First-principles data

Crystal & Symmetry & System & expt. & Theory & Remark & Result \\
\hline
SnGeSe$_{4}$ & - & atomically thin sheet, isotropic in-plane strain of +1.2% & - & PBE & - & lowest optical-branch frequency at the BZ center (negative for an imaginary mode) 66.10 1/cm \\
Zn3S2Se & P3m1 & +2.4% biaxial strain in the (0001) plane & - & PBEsol & - & lowest optical-branch frequency at the BZ center (negative for an imaginary mode) 36.15 1/cm; mean clamped-ion dielectric constant 6.594; direction-averaged n(0) 2.568 \\
Ge3Si & P-3m1 & - & - & PET-OMAD-S (machine-learned potential) & - & lowest optical-branch frequency at the BZ center (negative for an imaginary mode) 51.48 1/cm \\
AuAgK$_{4}$SbP & Cm, #8 & - & - & SevenNet-0 (machine-learned potential) & - & lowest optical-branch frequency at the BZ center (negative for an imaginary mode) 40.35 1/cm \\
tetrataenite (FeNi) & - & (001)-plane biaxial strain: -1.5% & - & PBEsol & - & lowest optical-branch frequency at the BZ center (negative for an imaginary mode) 211.0 1/cm \\
OsTaLi$_{2}$O$_{6}$ & R3, #146 & - & - & MACE-MPA-0 (machine-learned potential) & - & lowest optical-branch frequency at the BZ center (negative for an imaginary mode) 144.3 1/cm \\
GeSi2C2Sn & Imm2 & - & - & PET-OMat-S (machine-learned potential) & - & lowest optical-branch frequency at the BZ center (negative for an imaginary mode) 89.56 1/cm \\
rutile GeO2 & P42/mnm & -1% biaxial strain in the (100) plane & unstrained GeO2 (P42/mnm): electronic permittivity = 4.1 (in the basal plane); unstrained GeO2 (tetragonal, rutile, P42/mnm): refractive index = 2.05 & PBE & - & lowest optical-branch frequency at the BZ center (negative for an imaginary mode) 153.4 1/cm; mean clamped-ion dielectric constant 4.482; direction-averaged n(0) 2.117 \\
CdCaI$_{4}$ & C2/m, #12 & - & - & PBEsol+D3 & - & lowest optical-branch frequency at the BZ center (negative for an imaginary mode) 38.47 1/cm \\
AlZn$_{2}$V & P4/mmm, #123 & (100)-plane biaxial strain: -3% & - & PET-MAD-S 1.6 (machine-learned potential) & - & lowest optical-branch frequency at the BZ center (negative for an imaginary mode) 179.6 1/cm \\
Ni$_{2}$PdPtGe$_{4}$ & Pm, #6 & - & - & PET-OMat-S (machine-learned potential) & - & lowest optical-branch frequency at the BZ center (negative for an imaginary mode) 70.75 1/cm \\
Zr$_{3}$HfS$_{8}$ & P$\bar{4}$m2, #115 & - & - & r2SCAN+D3(BJ) & - & lowest optical-branch frequency at the BZ center (negative for an imaginary mode) -74.05 1/cm \\
BNbC$_{2}$ & R3m, #160 & - & - & MACE-MPA-0 (machine-learned potential) & doubtful: it relaxed to a cell whose proportions differ from the given one's by over 8% & lowest optical-branch frequency at the BZ center (negative for an imaginary mode) -99.13 1/cm \\
Ti$_{2}$SnSrO$_{6}$ & Fm$\bar{3}$m, #225 & - & - & SevenNet-0 (machine-learned potential) & - & lowest optical-branch frequency at the BZ center (negative for an imaginary mode) -191.8 1/cm \\
CuNi$_{5}$Sb$_{2}$ & Amm2, #38 & - & - & MACE-MPA-0 (machine-learned potential) & - & lowest optical-branch frequency at the BZ center (negative for an imaginary mode) 84.60 1/cm \\
GeSi$_{2}$ & I$\bar{4}$m2, #119 & (001)-plane biaxial strain: +1% & - & Tersoff (force field) & - & lowest optical-branch frequency at the BZ center (negative for an imaginary mode) 148.4 1/cm \\
MgSrGe & F$\bar{4}$3m, #216 & - & - & LDA & - & lowest optical-branch frequency at the BZ center (negative for an imaginary mode) 176.1 1/cm \\
Ir$_{2}$CaAs$_{2}$ & I4/mmm, #139 & - & - & PET-OMat-S (machine-learned potential) & - & lowest optical-branch frequency at the BZ center (negative for an imaginary mode) 88.75 1/cm \\
L10 PdPt & - & +1.5% biaxial strain parallel to (001), zero out-of-plane strain & - & EAM (force field) & - & lowest optical-branch frequency at the BZ center (negative for an imaginary mode) 110.5 1/cm \\
PbLi$_{2}$NAs & P4/mmm, #123 & (001)-plane biaxial strain: -0.5% & - & PBE & - & lowest optical-branch frequency at the BZ center (negative for an imaginary mode) -34.53 1/cm \\
MoW$_{2}$Si$_{6}$ & C222, #21 & +2.4% biaxial strain parallel to (100), zero out-of-plane strain & - & PBEsol & - & lowest optical-branch frequency at the BZ center (negative for an imaginary mode) 141.2 1/cm \\
Hf3Si3N8 & R3 & - & - & MACE-MPA-0+D3(BJ) (machine-learned potential) & - & lowest optical-branch frequency at the BZ center (negative for an imaginary mode) 84.76 1/cm \\
NiPdSi & F$\bar{4}$3m, #216 & - & - & PET-OMat-S (machine-learned potential) & - & lowest optical-branch frequency at the BZ center (negative for an imaginary mode) 196.4 1/cm \\
Ba2MnCoO6 & P4/mmm & - & - & MACE-MPA-0 (machine-learned potential) & - & lowest optical-branch frequency at the BZ center (negative for an imaginary mode) -137.2 1/cm \\